Computed values

With r2SCAN+rVV10, we obtain for Zn4Te3Se (P-43m) an α<sub>V</sub>/3 at room temperature of 8.3 ×10⁻⁶ K⁻¹, a mean coefficient of linear thermal expansion from 300 to 1000 K of 8.7 ×10⁻⁶ K⁻¹, a coefficient of thermal expansion at room temperature in the full quasiharmonic approximation of 8.7 ×10⁻⁶ K⁻¹, a mode-averaged Grüneisen parameter ⟨γ⟩ at room temperature of 0.92, a rate of pressure rise with temperature at constant volume at room temperature of 1.4 MPa/K and a ZPE-induced relative change in equilibrium volume of 0.37 % of volume.
Calculations on A15 SnTa<sub>3</sub> with r2SCAN meta-GGA yield an α<sub>V</sub>/3 at room temperature of 7.1 ×10⁻⁶ K⁻¹, a mean coefficient of linear thermal expansion from 300 to 1000 K of 7.3 ×10⁻⁶ K⁻¹, a coefficient of thermal expansion at room temperature in the full quasiharmonic approximation of 7.4 ×10⁻⁶ K⁻¹, a mode-averaged Grüneisen parameter ⟨γ⟩ at room temperature of 1.82, a rate of pressure rise with temperature at constant volume at room temperature of 4.0 MPa/K and a ZPE-induced relative change in equilibrium volume of 0.19 % of volume.
With r2SCAN meta-GGA, we obtain for AgInS<sub>2</sub> (R-3m, No. 166) an α<sub>V</sub>/3 at room temperature of 21.0 ×10⁻⁶ K⁻¹, a mode-averaged Grüneisen parameter ⟨γ⟩ at room temperature of 2.38, a rate of pressure rise with temperature at constant volume at room temperature of 4.7 MPa/K, a ZPE-induced relative change in equilibrium volume of 0.56 % of volume, an average atomic volume at room temperature of 20.35 Å3/atom and a density at room temperature of 5.85 g/cm^3. When AgInS2 (R-3m) is measured, the volume is 19.76 Å³/atom (diffraction). When AgInS2 (chalcopyrite, I-42d) is measured, the density is 4.97 g/cm³.
Calculations on Sc3GaO6 (R-3) with r2SCAN meta-GGA yield an α<sub>V</sub>/3 at room temperature of 6.8 ×10⁻⁶ K⁻¹, a mean coefficient of linear thermal expansion from 300 to 1000 K of 8.3 ×10⁻⁶ K⁻¹, a coefficient of thermal expansion at room temperature in the full quasiharmonic approximation of 7.0 ×10⁻⁶ K⁻¹, a mode-averaged Grüneisen parameter ⟨γ⟩ at room temperature of 1.37, a rate of pressure rise with temperature at constant volume at room temperature of 3.8 MPa/K and a ZPE-induced relative change in equilibrium volume of 0.76 % of volume.